Computed values

We ran r2SCAN on BeMoO4 (space group I-4) and found that its calculated VBM–CBM gap is 4.5 eV.
When Mn2K2S3 (space group No. 11) is calculated with PBE, the calculated VBM–CBM gap is 1.2 eV.
When rhombohedral LaAlO3 (space group R-3c) is calculated with HSE06, the calculated VBM–CBM gap is 5.3 eV. Experiment gives LaAlO3 (R-3c) a band gap of 5.6 eV (perovskite).
We ran r2SCAN on Ca2FeC2N2 (space group No. 12) and found that its calculated VBM–CBM gap is 0.0 eV.
We ran r2SCAN on Ga8CoNb (space group No. 221) and found that its calculated VBM–CBM gap is 0.0 eV.
We ran G0W0 with spin-orbit coupling on PdK2Te2 (space group No. 71) and found that its calculated VBM–CBM gap is 1.3 eV.
We ran r2SCAN on SnGd2CaC (space group No. 123) and found that its calculated VBM–CBM gap is 0.0 eV.
When LiBPO4F (space group No. 9) is calculated with HSE06, the calculated VBM–CBM gap is 8.4 eV.
We ran r2SCAN+U on K3CoO3Br (space group P63/m) and found that its calculated VBM–CBM gap is 1.6 eV.
We ran r2SCAN on Ni3Cu2O5 (space group No. 12) and found that its calculated VBM–CBM gap is 0.5 eV.
We ran HSE06 on ZnMn4MgAs4 (space group No. 121) and found that its calculated VBM–CBM gap is 0.9 eV.
We ran HSE06 on MoVKO6 (space group No. 8) and found that its calculated VBM–CBM gap is 4.2 eV.
We ran r2SCAN+rVV10 on ScTlTe2 (space group No. 140) and found that its calculated VBM–CBM gap is 1.4 eV.
When two-layer pseudowollastonite (calcium metasilicate) (space group No. 15) is calculated with HSE06, the calculated VBM–CBM gap is 6.5 eV.
We ran r2SCAN+rVV10 on scheelite-type barium molybdate (space group No. 88) and found that its calculated VBM–CBM gap is 4.5 eV. As measured, it has an optical gap of 4.47 eV (scheelite, powder, ball-milled 30 min at 850 rpm, crystallite size 27 nm, UV-Vis absorption).
When defect chalcopyrite zinc indium telluride is calculated with DD-r2SCANH with spin-orbit coupling, the calculated VBM–CBM gap is 1.6 eV. Experimentally, ZnIn2Te4 (I-4) has a band gap of 1.4 eV (roughly, a direct gap, at an unstated temperature, by optical absorption).
We ran r2SCAN on MgSrN2 (space group No. 194) and found that its calculated VBM–CBM gap is 0.1 eV.
When Ni2TeO6 (space group No. 136) is calculated with r2SCAN+U, the calculated VBM–CBM gap is 0.0 eV.
We ran HSE06 on SnNa4Se4 (space group No. 114) and found that its calculated VBM–CBM gap is 2.5 eV. Measurements on SnNa4Se4 (tetragonal) find a band gap of 2.17 eV (single crystal).
When TlS (space group R-3m) is calculated with r2SCAN, the calculated VBM–CBM gap is 0.0 eV. Experimentally, it has an optical gap of 1.0 eV (TlS II, α-NaFeO2 type, 298 K, high-pressure phase retained at ambient pressure, uncertainty 0.1 eV, optical absorption).
When AlNiCe (space group No. 189) is calculated with PBE, the calculated VBM–CBM gap is 0.0 eV.
We ran r2SCAN+rVV10 on UPdRb2O5 (space group No. 123) and found that its calculated VBM–CBM gap is 1.2 eV.
When RhYTe (space group No. 216) is calculated with r2SCAN, the calculated VBM–CBM gap is 0.6 eV.
When OsSb2Te (space group No. 5) is calculated with HSE06, the calculated VBM–CBM gap is 0.4 eV.